Computed values

Q: What does DFT (r2SCAN) give for Bi<sub>2</sub>S<sub>3</sub>Sb<sub>2</sub>Se<sub>3</sub> (R3m, no. 160) (at 1 GPa)?
A: The hole effective mass m<sub>h</sub>* harmonically averaged over directions is 0.232 m_0.

Task: estimate the DFT-PBEsol result for LiOSbSe (R3m, no. 160).
Answer: ρ 5.490 g/cm³, mean nearest-neighbor separation 2.470 Å, a-axis lattice constant 3.654 Å, unit-cell parameter c 17.56 Å and ⟨d<sub>NN</sub>⟩ (Se site, 6-fold coordination) 2.739 Å

Q: What does DFT (r2SCAN) give for ordered Si<sub>0.125</sub>Ge<sub>0.875</sub> (Amm2, no. 38) (+2% uniaxial strain along [010])?
A: The energy relative to the unstrained structure is 3.875 meV atom⁻¹ and the uniaxial tensile stress (negative in compression) is 2.692 GPa.

Q: What does PET-OMAD-S+D3(BJ) (machine-learned potential) give for ordered Hf<sub>0.5</sub>Zr<sub>0.5</sub>Se<sub>2</sub> (P-3m1, no. 164) (-1% biaxial strain in the (0001) plane)?
A: The V/N is 22.2 Å³ per atom.

Task: estimate the DFT-PBE result for SnSi3Ge4 (P-43m) (-2.25% biaxial strain in the (111) plane) (remark: doubtful: the gap is so narrow that the bands may be crossed or inverted).
Answer: calculated direct gap E<sub>g</sub>,dir 0.106 eV

Q: What does rev-vdW-DF2 give for MoS<sub>4</sub>V (P-6m2, no. 187) (at 1 GPa)?
A: The net magnetization is 0.11 Bohr magnetons per atom.

In the lab, InSb (zinc blende, F-43m) shows a highest zone-centre phonon of 180 cm⁻¹ (Raman spectroscopy).
Q: What does DFT-PBE give for wurtzite indium monoantimonide (P6<sub>3</sub>mc, no. 186) (remark: without LO-TO splitting)?
A: The maximum zone-center phonon frequency (no LO-TO splitting) is 166 cm^-1.

Q: What does DFT (r2SCAN) give for thorium digermanide (I4<sub>1</sub>/amd, no. 141) (-0.75% biaxial strain in the (001) plane)?
A: The V/N is 22.8 Å³ per atom.

Task: estimate the DFT-PBE result for HfTaN2 (P-6m2).
Answer: V/N 11.2 Å³ per atom

Task: estimate the MS2 result for AgIn (P4/mmm, no. 123).
Answer: calculated E<sub>gap</sub> 0.00 eV

Q: What does PBE+D3(BJ) give for SnMoSe2S2 (P3m1)?
A: The enthalpy of formation is -0.40 eV atom⁻¹.

Q: What does DFT-PBE give for Al<sub>3</sub>O<sub>6</sub>Ti (R3, no. 146)?
A: The enthalpy of formation is -2.90 eV atom⁻¹.